{"compound": "PdAu2Sn4", "space_group": "P-1, triclinic", "method": "MS0", "near-Fermi-level density of states (DOS, window half-width ≈ 0.4 eV) [states/eV per atom]": 0.342}
{"compound": "Ag3PS4", "space_group": "Pmn2_1, orthorhombic", "system": "Se at the P position, 1 in every 4 substituted", "method": "DFT-HSE06", "calculated largest energy gap near the Fermi level [eV]": 2.006, "calculated E_gap (HOMO-LUMO) [eV]": 0.000, "observed": "undoped Ag3PS4 (Pmn21): band gap = 2.43 eV (powder, diffuse reflectance)"}
{"compound": "TaCo2Ni", "space_group": "R-3m, rhombohedral", "system": "(0001) surface, 6.2 Å thin film", "method": "DFT-PBEsol", "near-Fermi-level density of states (DOS, window half-width ≈ 0.2 eV) [states/eV per atom]": 1.030, "spin polarization around the Fermi energy [%]": -68.26, "largest atomic spin magnetic moment [μB]": 0.794}
{"compound": "HfTa3N6", "space_group": "P21/m", "system": "C substituting for N (site 6 of 6), 1 in 24", "method": "DFT-r2SCAN", "cell length a [Å]": 8.550, "lattice parameter b [Å]": 3.080, "unit-cell edge length c [Å]": 8.714, "average distance from the impurity site to the 6 nearest atoms [Å]": 2.260, "atomic volume change ΔΩ/Ω_0 [%]": 0.306}
{"compound": "ordered In1.5Al0.5O3", "space_group": "P-6m2, hexagonal", "system": "(11-20) surface, 3.4 Å thin film", "method": "DFT-r2SCAN", "ionisation energy [eV]": 6.8}
{"compound": "YGa3Al2", "space_group": "P-3m1", "system": "(11-20) surface, 4.5 Å film", "method": "vdW-DF-C09", "remark": "doubtful", "near-Fermi-level density of states (DOS, window half-width ≈ 0.2 eV) [states/eV per atom]": 0.641}
{"compound": "CaAg4P2", "space_group": "P4_2/mnm, tetragonal", "system": "(001) surface, 8.2 Å thin film", "method": "DFT-HSE06", "calculated band gap E_g [eV]": 0.0}
{"compound": "K2NaSbO4", "space_group": "I-4", "method": "DFT-HSE06", "remark": "doubtful", "reciprocal of the direction-averaged inverse hole effective mass [m0]": 9.079}
{"compound": "Ag2SbBS4", "space_group": "Pmn2_1, orthorhombic", "method": "PBE0-1/3", "calculated largest energy gap near the Fermi level [eV]": 3.045, "calculated E_gap (HOMO-LUMO) [eV]": 3.045}
{"compound": "ordered Sn0.8Ge0.2S0.8Se1.2", "space_group": "P3m1, trigonal", "system": "In at the Sn position (site 2 of 4), 1 in every 12 substituted", "method": "SevenNet-l3i5+D3(BJ) (machine-learned potential)", "ΔE_sub [eV]": 0.2}
{"compound": "HgP2", "space_group": "Pna2_1, orthorhombic", "system": "(100) surface, 19.6 Å thin film", "method": "GAM", "calculated band gap E_g [eV]": 1.4}
{"compound": "Rh4NiPt3Ge4", "space_group": "P-43m, cubic", "method": "optB86b-vdW", "mean atomic volume [Å³/atom]": 16}